DFT results

crystal	space group	lab value	functional	result
lanthanum iron silicide LaFeSi	P4/nmm, tetragonal	-	r²SCAN	largest sphere-integrated spin magnetic moment 2.42 μB
YbWN3	C2/c	-	r²SCAN	largest sphere-integrated spin magnetic moment 0.87 μB
K3Mo2Br9	P63/m	-	r²SCAN+U+rVV10	largest sphere-integrated spin magnetic moment 2.23 μB; energy of the most stable non-altermagnetic spin configuration with respect to the most stable altermagnetic one -2.1 meV per magnetic atom
chromium titanium sulfide CrTi3S6	P-31c, trigonal	-	r²SCAN	largest sphere-integrated spin magnetic moment 3.04 μB
vanadium telluride VTe3	P21/m, monoclinic	-	r²SCAN+rVV10	largest sphere-integrated spin magnetic moment 1.79 μB
CrPdAu6	P4/mmm	-	r²SCAN	largest sphere-integrated spin magnetic moment 3.87 μB
CoNiZnAl intermetallic	P4mm, tetragonal	-	r²SCAN	largest sphere-integrated spin magnetic moment 0.97 μB
barium copper fluoride BaCu4F12	Im-3m, cubic	-	r²SCAN	largest sphere-integrated spin magnetic moment 0.93 μB; mean spin splitting ⟨ΔEs⟩ of the filled bands (topmost 1 eV) 0.009 eV; mean spin-splitting energy over the first 1 eV of the unoccupied bands 0.015 eV; maximum current spin polarization 7 %; energy of the most stable non-altermagnetic spin configuration with respect to the most stable altermagnetic one 21 meV per magnetic atom
barium manganese oxide BaMn2O3	Immm, orthorhombic	ordered moment 4.7 μB (for Mn, roughly, at 3 K, by neutron diffraction, on a powder)	r²SCAN+U	largest sphere-integrated spin magnetic moment 4.03 μB
Rb3KMn2Cl8	P-3m1	-	r²SCAN+U+rVV10	largest sphere-integrated spin magnetic moment 4.27 μB
rubidium actinium neptunium oxide Rb4AcNp3O12	C2/m, monoclinic	-	r²SCAN+U	largest sphere-integrated spin magnetic moment 1.67 μB
tolbachite (copper(II) chloride)	C2/m, monoclinic	ordered moment 0.5 μB (for Cu, at 2 K, by neutron diffraction, on a powder)	r²SCAN+U+rVV10	largest sphere-integrated spin magnetic moment 0.58 μB
lithium scandium plutonium telluride Li2ScPuTe4	P2/m, monoclinic	-	r²SCAN+rVV10	largest sphere-integrated spin magnetic moment 4.94 μB
BaLa2Cr2TiO9	Cmmm, orthorhombic	-	r²SCAN+U	largest sphere-integrated spin magnetic moment 2.34 μB
Co2GaAl intermetallic	P4/mmm, tetragonal	-	r²SCAN	largest sphere-integrated spin magnetic moment 0.64 μB
Gd2GeO5	C2/c, monoclinic	-	r²SCAN	largest sphere-integrated spin magnetic moment 6.85 μB; energy of the most stable non-altermagnetic spin configuration with respect to the most stable altermagnetic one -0.9 meV per magnetic atom
potassium manganese rhodium sulfide K2MnRh2S6	C2/m, monoclinic	-	r²SCAN	largest sphere-integrated spin magnetic moment 3.09 μB
CrSn2	Fddd	-	r²SCAN	largest sphere-integrated spin magnetic moment 3.29 μB; energy of the most stable non-altermagnetic spin configuration with respect to the most stable altermagnetic one -17 meV per magnetic atom
wolframite-type manganese molybdate	-	-	r²SCAN+U	largest sphere-integrated spin magnetic moment 4.11 μB
Mn2ZnIn intermetallic	P4/mmm, tetragonal	-	r²SCAN	largest sphere-integrated spin magnetic moment 3.88 μB; energy of the most stable non-altermagnetic spin configuration with respect to the most stable altermagnetic one -101 meV per magnetic atom
CuSeO3·2H2O	P212121	-	r²SCAN+U	largest sphere-integrated spin magnetic moment 0.73 μB; mean spin splitting ⟨ΔEs⟩ of the filled bands (topmost 1 eV) 0.016 eV; mean spin-splitting energy over the first 1 eV of the unoccupied bands 0.004 eV; energy of the most stable non-altermagnetic spin configuration with respect to the most stable altermagnetic one 1.6 meV per magnetic atom
LaFeBC	P4/nmm, tetragonal	-	r²SCAN	largest sphere-integrated spin magnetic moment 2.68 μB
CrPt6Zn intermetallic	P4/mmm, tetragonal	-	r²SCAN	largest sphere-integrated spin magnetic moment 3.02 μB
Sc3Se	Cmcm	-	r²SCAN	largest sphere-integrated spin magnetic moment 0.22 μB